Crystal; Space group; Case; Functional; Remark; Result; experimental value
In; I4/mmm; at 4 GPa; RPBE; -; "electronic density of states near the Fermi level (within about 0.2 eV) 0.442 states/eV per atom; mean Fermi velocity ⟨v_F⟩ 15.08 10⁵ m/s"; -
hcp Cu; -; -; PBE+D3; -; "electronic density of states near the Fermi level (within about 0.2 eV) 0.323 states/eV per atom; mean Fermi velocity ⟨v_F⟩ 9.997 10⁵ m/s; total energy with respect to the face-centered cubic phase 7.23 meV/atom"; -
CoFeLi₂O₄; P2/m; -; AM05; -; "electronic density of states near the Fermi level (within about 0.2 eV) 0.457 states/eV per atom; spin polarisation near the Fermi level -11.35 %; largest atomic spin magnetic moment 3.667 μ_B"; -
AlRh₂Ti; P4/mmm; -; RPBE; -; "electronic density of states near the Fermi level (within about 0.2 eV) 0.853 states/eV per atom; mean Fermi velocity ⟨v_F⟩ 2.861 10⁵ m/s"; -
InNaO; P4/mmm; -; DFT-PBE; -; "electronic density of states near the Fermi level (within about 0.2 eV) 0.213 states/eV per atom; mean Fermi velocity ⟨v_F⟩ 6.010 10⁵ m/s"; -
Au₂O₂Se; I4/mmm; -; PBE+D3; doubtful; electronic density of states near the Fermi level (within about 0.2 eV) 0.886 states/eV per atom; -
PtNi; R3̄m; -; PW91; -; "electronic density of states near the Fermi level (within about 0.2 eV) 1.381 states/eV per atom; mean Fermi velocity ⟨v_F⟩ 3.468 10⁵ m/s; spin polarisation near the Fermi level -61.35 %; largest atomic spin magnetic moment 0.790 μ_B"; Ni0.5Pt0.5 (alloy, Fm-3m): ordered moment = 0.28 μB (for Ni, magnetic diffuse neutron scattering)
Fe2RuPd2Ni3; Pmm2; +1.5% biaxial strain in the (010) plane, other dimensions held; PW91; -; "electronic density of states near the Fermi level (within about 0.2 eV) 0.930 states/eV per atom; spin polarisation near the Fermi level -23.77 %; largest atomic spin magnetic moment 3.132 μ_B"; -
δ′-NbN; -; at 5 GPa; DFT-r2SCAN; -; "electronic density of states near the Fermi level (within about 0.2 eV) 0.179 states/eV per atom; mean Fermi velocity ⟨v_F⟩ 4.485 10⁵ m/s"; -
Mo₂Nb₂CAs₃; P3m1; -; rev-vdW-DF2; -; electronic density of states near the Fermi level (within about 0.2 eV) 0.435 states/eV per atom; -
CdSnSeTe; Pmn2₁; on the lattice of SnGeSeTe; rev-vdW-DF2; -; electronic density of states near the Fermi level (within about 0.2 eV) 0.091 states/eV per atom; -
Pd₅B; I4/mmm; +2.4% uniaxial strain along [110], other dimensions held; WC; -; electronic density of states near the Fermi level (within about 0.2 eV) 0.724 states/eV per atom; -
TaRu; P4/mmm; +2% biaxial strain in the (110) plane, other dimensions held; revTPSS; -; "electronic density of states near the Fermi level (within about 0.2 eV) 1.014 states/eV per atom; mean Fermi velocity ⟨v_F⟩ 4.803 10⁵ m/s; E_strained − E_unstrained 21.70 meV/atom; mean in-plane normal stress in the tension-positive convention 10.83 GPa"; -
D022 Ga₃Ta; -; +2% biaxial strain in the (001) plane, other dimensions held; DFT-PBEsol; -; "electronic density of states near the Fermi level (within about 0.2 eV) 0.230 states/eV per atom; E_strained − E_unstrained 13.49 meV/atom; mean in-plane normal stress in the tension-positive convention 6.549 GPa"; -
VHfSe₄; P2/m; -; DFT (LDA); -; "electronic density of states near the Fermi level (within about 0.2 eV) 0.568 states/eV per atom; spin polarisation near the Fermi level 51.15 %; largest atomic spin magnetic moment 0.915 μ_B"; -
CoNiB; Fmmm; -; DFT-PBE; -; "electronic density of states near the Fermi level (within about 0.2 eV) 0.856 states/eV per atom; spin polarisation near the Fermi level -25.97 %; largest atomic spin magnetic moment 0.747 μ_B"; -
A7 Sb; -; +2.4% biaxial strain in the (0001) plane, other dimensions held; DFT (LDA); doubtful: the k-mesh, or the interpolation on it, may be too coarse; electronic density of states near the Fermi level (within about 0.2 eV) 0.067 states/eV per atom; -
Ir₂CoSi₆; P3̄m1; -; DFT-PBE; -; electronic density of states near the Fermi level (within about 0.2 eV) 0.336 states/eV per atom; -
PtFe; Pm3̄m; -; PW91; not the ground state; "electronic density of states near the Fermi level (within about 0.2 eV) 1.286 states/eV per atom; mean Fermi velocity ⟨v_F⟩ 3.300 10⁵ m/s; spin polarisation near the Fermi level -80.04 %; largest atomic spin magnetic moment 2.960 μ_B"; PtFe (P4/mmm): ordered moment = 2.8 μB (for Fe, by neutron diffraction, on a bulk sample)
Co3Sn2; R-3m; +4.5% biaxial strain in the (0001) plane, other dimensions held; DFT-PBE; -; "electronic density of states near the Fermi level (within about 0.2 eV) 1.201 states/eV per atom; spin polarisation near the Fermi level -40.26 %; largest atomic spin magnetic moment 0.663 μ_B"; -
MnZnSeTe; P3m1; -; DFT-PBE; not the ground state; "electronic density of states near the Fermi level (within about 0.2 eV) 0.373 states/eV per atom; mean Fermi velocity ⟨v_F⟩ 3.620 10⁵ m/s; spin polarisation near the Fermi level -4.79 %; largest atomic spin magnetic moment 4.062 μ_B"; -
NbC; P6̄m2; on the lattice of NbN; DFT-r2SCAN; -; electronic density of states near the Fermi level (within about 0.2 eV) 0.691 states/eV per atom; -
V₂Nb₂CN₃; Cm; -3% uniaxial strain along [001], other dimensions held; DFT-PBEsol; -; electronic density of states near the Fermi level (within about 0.2 eV) 0.457 states/eV per atom; -
B2 RuZr; Pm3̄m; -; DFT-PBE; -; "electronic density of states near the Fermi level (within about 0.2 eV) 0.315 states/eV per atom; mean Fermi velocity ⟨v_F⟩ 6.583 10⁵ m/s; polarization-averaged intraband plasma energy 4.684 eV; directionally averaged resistivity–mean free path product 17.17 10⁻¹⁶ Ω m²"; -